Simulation summary

With PET-OMat-S (machine-learned potential), we obtain for Mg4 S1 Se1 Te2 in No. 160 (remark: without LO-TO splitting) a highest phonon wavenumber at q = 0 (without LO–TO splitting) of 350 cm^-1.
With DFT-r2SCAN, we obtain for Co1 Rh1 Ta1 in No. 194 (remark: without LO-TO splitting) a highest phonon wavenumber at q = 0 (without LO–TO splitting) of 261 cm^-1.
With Stillinger-Weber (force field), we obtain for Cd4 S1 Se2 Te1 in No. 38 (remark: without LO-TO splitting) a highest phonon wavenumber at q = 0 (without LO–TO splitting) of 339 cm^-1.
Calculations on Bi2 Ge1 Te4 in No. 166 ([1-100] axis strained uniaxially by +0.75%) with GFN1-xTB (tight binding) (remark: without LO-TO splitting) yield a highest phonon wavenumber at q = 0 (without LO–TO splitting) of 180 cm^-1. Experiment gives unstrained Bi2 Ge1 Te4 (R-3m) a highest zone-centre phonon of 152 cm⁻¹ (single crystal, 300 K, Raman scattering).
Calculations on Nb1 O6 Pb2 Ti1 in No. 123 with DFT-HSE06 (remark: without LO-TO splitting) yield a highest phonon wavenumber at q = 0 (without LO–TO splitting) of 610 cm^-1.
Calculations on Te in P3121 with DFT-PBEsol (remark: without LO-TO splitting) yield a highest phonon wavenumber at q = 0 (without LO–TO splitting) of 126 cm^-1. In experiments on Te (P3121), the highest zone-centre phonon is 140 cm⁻¹ (trigonal, 300 K, Raman scattering).
With PET-OMat-S (machine-learned potential), we obtain for Bi1 Sb1 Sc2 in No. 194 (remark: without LO-TO splitting) a highest phonon wavenumber at q = 0 (without LO–TO splitting) of 235 cm^-1.
Calculations on As1 In3 P2 in No. 186 with DFT-r2SCAN (remark: without LO-TO splitting) yield a highest phonon wavenumber at q = 0 (without LO–TO splitting) of 333 cm^-1.
Calculations on Nb3 Sn2 Ta1 in No. 38 with PET-OMat-S (machine-learned potential) (remark: without LO-TO splitting) yield a highest phonon wavenumber at q = 0 (without LO–TO splitting) of 208 cm^-1.
Calculations on Ag1 Cu4 Rh1 in No. 216 with HISS (remark: without LO-TO splitting) yield a highest phonon wavenumber at q = 0 (without LO–TO splitting) of 352 cm^-1.
With DFT (LDA), we obtain for LiNbO2 in P63/mmc (+2% biaxial strain in the (10-10) plane) (remark: without LO-TO splitting) a highest phonon wavenumber at q = 0 (without LO–TO splitting) of 704 cm^-1.
Calculations on Al1 Mn1 in No. 221 ((110) biaxial strain, ε = -0.8%) with MACE-MPA-0 (machine-learned potential) (remark: without LO-TO splitting) yield a highest phonon wavenumber at q = 0 (without LO–TO splitting) of 277 cm^-1.